Er2Au5F21 (P-1): calculated and measured properties

Volume: lab: 15.01 Å³/atom (diffraction) | calculated: r²SCAN 14.67 Å³/atom